{"compound": "AgCl4Li3", "space_group": "Pm-3m, cubic", "method": "r2SCAN+D3(BJ)", "atomic volume [Å^3/atom]": 18}
{"compound": "body-centered cubic Mo", "system": "ε_biax = -0.8% in the (001) plane", "method": "PW91", "in-plane ρ0 × λ (⊥ c) [10⁻¹⁶ Ω m²]": 5.931, "ρλ figure of merit for c-axis transport [10⁻¹⁶ Ω m²]": 5.913, "elastic strain energy [meV/atom]": 3.763, "average of the two in-plane principal stresses (tension taken as positive) [GPa]": -4.382}
{"compound": "AlGa2P2Sb", "space_group": "P3m1, trigonal", "method": "DFT-LDA", "atomic volume [Å^3/atom]": 22}
{"compound": "rock-salt TiN", "space_group": "Fm-3m", "method": "GGA-PBEsol", "lattice parameter a [Å]": 4.206, "crystallographic density Dx [g/cm3]": 5.524, "⟨dNN⟩ [Å]": 2.103, "average nearest-neighbor distance around Ti (CN = 6) [Å]": 2.103, "measured": "a = 4.24 Å (cubic, 298 K), density = 5.43 g/cm³ (theoretical density)"}
{"compound": "GaAlN2", "space_group": "R3m", "system": "-1.6% biaxial strain in the (0001) plane", "method": "GGA-PBEsol", "average electron effective mass [mₑ]": 0.23}
{"compound": "Ca2SSe", "space_group": "P4/mmm, tetragonal", "method": "GGA-PBEsol", "average electron effective mass [mₑ]": 0.38}
{"compound": "KBiS2", "space_group": "R-3m", "method": "optB88-vdW", "E_form [eV per atom]": -1.0}
{"compound": "Cd2Te3Zn", "space_group": "I-4m2, tetragonal", "method": "GGA-PBEsol", "computed band gap [eV]": 0.8}
{"compound": "β-Sn", "system": "external pressure of 1 GPa", "method": "DFT-LDA", "softest optical mode frequency at q = 0 (negative if unstable) [cm^-1]": 45.83}
{"compound": "L21 AlNbRu2", "system": "external pressure of 9 GPa", "method": "r²SCAN", "N(E) within ~0.2 eV of EF [states/eV per atom]": 0.051}
{"compound": "Mg2Si", "space_group": "Fm-3m, cubic", "method": "GGA-PBEsol", "remark": "doubtful: the gap is so narrow that the bands may be crossed or inverted", "computed direct band gap [eV]": 1.876, "measured": "smallest direct gap = 2.17 eV"}
{"compound": "cubic NSc", "system": "[110] axis strained uniaxially by +2.4%", "method": "GGA-PBEsol", "atomic volume [Å^3/atom]": 11, "measured": "unstrained NSc (Fm-3m): volume = 10.94 Å³/atom (diffraction)"}
{"compound": "body-centered tetragonal In", "system": "[001]–[100] shear strain: +1.5%", "method": "PW91", "N(E) within ~0.2 eV of EF [states/eV per atom]": 0.464, "Fermi velocity averaged over the Fermi surface [10⁵ m/s]": 14.28, "elastic strain energy [meV/atom]": 0.108, "shear stress [GPa]": 0.083}
{"compound": "rock salt SSc", "system": "[001] axis strained uniaxially by +2.4%", "method": "GGA-PBEsol", "N(E) within ~0.2 eV of EF [states/eV per atom]": 0.521, "Fermi velocity averaged over the Fermi surface [10⁵ m/s]": 7.242, "direction-averaged Drude plasma frequency [eV]": 6.713, "intraband plasma energy for polarisation parallel to the basal plane [eV]": 6.798, "ωp ∥ c [eV]": 6.541, "direction-averaged resistivity scaling figure of merit (ρ0λ) [10⁻¹⁶ Ω m²]": 8.519}
{"compound": "zinc blende TeZn", "system": "external pressure of 1.5 GPa", "method": "DFT-LDA", "computed direct band gap [eV]": 1.460, "measured": "TeZn (F-43m) at ambient pressure: band gap = 2.39 eV (2 K)"}
{"compound": "rock salt BaTe", "system": "ε_biax = +1% in the (110) plane", "method": "GGA-PBEsol", "atomic volume [Å^3/atom]": 42, "measured": "unstrained BaTe (Fm-3m): volume = 42.62 Å³/atom (diffraction)"}
{"compound": "Ba2HfO4", "space_group": "I4/mmm, tetragonal", "method": "PET-OMAD-S (machine-learned potential)", "elastic stiffness constant C44 [GPa]": 44.77, "Poisson's ratio (Voigt–Reuss–Hill average)": 0.276, "polycrystalline longitudinal elastic wave velocity vl [km s⁻¹]": 5.087, "transverse acoustic velocity vT in polycrystalline form [km s⁻¹]": 2.829, "θD from the mean sound velocity [K]": 369.1}
{"compound": "AlB2N2P", "space_group": "I-4m2, tetragonal", "system": "ε_biax = +1.2% in the (001) plane", "method": "GGA-PBEsol", "polycrystalline longitudinal elastic wave velocity vl [km s⁻¹]": 11.54, "transverse acoustic velocity vT in polycrystalline form [km s⁻¹]": 7.157, "θD from the mean sound velocity [K]": 1111}
{"compound": "CaCrSe4", "space_group": "I41/amd", "method": "r²SCAN", "remark": "doubtful: it includes the strain energy of another functional's geometry", "E_form [eV per atom]": -0.7}
{"compound": "O3-NaO2Rh", "space_group": "R-3m, rhombohedral", "system": "ε_biax = +1% in the (11-20) plane", "method": "GGA-PBEsol", "computed band gap [eV]": 1.1, "measured": "unstrained NaO2Rh (R-3m): band gap = 1.8 eV (298 K, UV-vis diffuse reflectance)"}
{"compound": "CNZr2", "space_group": "P4/mmm, tetragonal", "method": "GGA-PBEsol", "ρab (phonon-limited, 300 K) [uOhm cm]": 13.99, "ρph(300 K) along c [uOhm cm]": 12.17, "electron-phonon mass enhancement parameter λ": 0.450, "electronic mean free path at T = 300 K [nm]": 9.156}
{"compound": "TaP", "space_group": "P-6m2", "method": "PET-OMAD-S (machine-learned potential)", "bulk modulus K [GPa]": 198, "measured": "TaP (I41md): bulk modulus = 225 GPa (synchrotron XRD in a diamond anvil cell)"}
{"compound": "C2NbW", "space_group": "P-6m2, hexagonal", "method": "GGA-PBEsol", "ρab (phonon-limited, 300 K) [uOhm cm]": 20.46, "ρph(300 K) along c [uOhm cm]": 68.08, "electron-phonon mass enhancement parameter λ": 0.543, "electronic mean free path at T = 300 K [nm]": 4.271}
{"compound": "Al5RhTa2", "space_group": "P4/mmm, tetragonal", "method": "GGA-PBEsol", "resistivity ρ at 300 K [uOhm cm]": 70}